Simulation summary

Compound, Space group, System, measured, Functional, Remark, Result
Y3LuSb2Te2, Cm, -, -, HISS, -, calculated band gap 0.00 eV
ScY2Ga2N5, R3m, -, -, MN12-SX, -, calculated smallest direct gap 2.389 eV
BaNi2Si2, C2/m, -, -, MACE-MPA-0 (machine-learned potential), -, energy of formation -0.56 eV per atom
Cu3V2Zn, P4/mmm, -, -, DFT-PBEsol, -, resistivity at 300 K 19.8 μΩ cm
GeSbSe3, R-3, -, -, rVV10, -, volume 27.7 Å³ per atom
ZrIrPtNi, Pmmm, -, -, MACE-MPA-0 (machine-learned potential), -, bulk modulus 225 GPa
germanium ditelluride, P4_12_12, -, -, r²SCAN-L, -, volume 34.8 Å³ per atom
Ge2MgSe2Te, Immm, -, -, DFT-HSE06, -, energy of formation -0.45 eV per atom
calcium metaniobate, C2/m, -, "CaNb2O6 (Pbcn): formation enthalpy = -2664 kJ/mol (powder, 298.15 K)", MACE-MPA-0 (machine-learned potential), -, energy of formation -2.95 eV per atom
Cd2Hg2MgSe5, I-4m2, -2.4% strain applied along the [110] axis, -, DFT-HSE06, -, lattice constant a 4.302 Å; lattice constant c 30.83 Å; density 6.087 g/cm³; mean distance to the nearest neighbour 2.638 Å; shortest distance from Se to its first shell of neighbours 2.585 Å; longest distance from Se to its first shell of neighbours 2.668 Å
MgScSn2, P4/mmm, -, -, AM05, -, lowest optical phonon at the zone centre (negative if imaginary) 97.92 cm⁻¹
HfCuSn, P-6m2, -, -, SevenNet-l3i5 (machine-learned potential), -, volume 19.0 Å³ per atom
CuAl4GaO8, R3m, -, -, DFT (LDA), doubtful: it includes the strain energy of another functional's geometry, energy of formation -2.75 eV per atom
Hf2S2Se4V, P3m1, in the Hf2ZrS2Se4 lattice, -, PBEsol+DMFT, -, largest lasting moment of a d shell in the paramagnet 1.267 μB; largest instantaneous moment of a d shell 2.046 μB; mass enhancement of the quasiparticles 2.251
Ga6P3As2Sb, P3m1, -, -, DFT-HSE06, -, mean electron mass 0.18 electron masses
As4Ga3In2Sb, R3m, (0001)-plane biaxial strain: -2%, -, PET-OMAD-S (machine-learned potential), -, lowest optical phonon at the zone centre (negative if imaginary) 26.61 cm⁻¹
Cu2O2S2Sr2Zn, I4/mmm, -, -, DFT-PBEsol, -, energy of formation -1.52 eV per atom
H4PtSr2, I4/mmm, -, -, DFT-HSE06, -, lowest optical phonon at the zone centre (negative if imaginary) 81.28 cm⁻¹
Ga2AlAsSb2, P3m1, +1.5% uniaxial strain along [0001], -, PET-OMat-S (machine-learned potential), without LO-TO splitting, top optical phonon 310 cm⁻¹
Sc2HfGaC, P4/mmm, -, -, DFT (LDA), -, density of states within about 0.2 eV of the Fermi level 0.374 states/eV per atom
Ti3TaRu4, P4/mmm, -, -, DFT-PBEsol, -, energy of formation -0.65 eV per atom
N2PW3, R32, -, -, DFT (LDA), doubtful: the cell and its end members may not have kept one structure, energy of mixing from WN and WP in the P-6m2 structure 272.7 meV/atom
H3LiMg, R3c, -, -, r²SCAN+D3(BJ), -, static permittivity 9.7
AuGa, P-6m2, -, AuGa (Pnma): volume = 17.14 Å³/atom (diffraction), DFT (LDA), -, volume 18.3 Å³ per atom
GeMoSi3W, Cm, -, -, DFT-PBEsol, -, "density of states within about 0.2 eV of the Fermi level 0.101 states/eV per atom; shear modulus (Hill average) 184.1 GPa; Young's modulus (Hill average) 429.8 GPa; Drude plasma energy (mean over directions) 2.577 eV; resistivity times mean free path, ρλ (mean over directions) 48.73 10⁻¹⁶ Ω m²; Poisson's ratio (Hill average) 0.167"
AsCuSeSn, R3m, in the CuGeAsSe lattice, -, r²SCAN-L, -, density of states within about 0.2 eV of the Fermi level 0.056 states/eV per atom
Pb3SnSe4, R-3m, -, -, HISS, -, calculated smallest direct gap 0.564 eV
LaIrNi, Imma, -, -, DFT-PBEsol, -, bulk modulus 156 GPa
hexagonal La2O3, P-3m1, -, static permittivity = 30 (approximate), DFT-PBEsol, -, static permittivity 26.6
Al3RhRu2, Cmmm, -, -, DFT-r2SCAN, -, energy of formation -0.90 eV per atom
BiBr6Li2Na, R-3, -, -, r²SCAN+D3(BJ)-ATM, -, static permittivity 10.8
BiK2LaTe4, P2/m, -, -, DFT-r2SCAN, -, hole mass (harmonic mean over directions) 0.638 m_e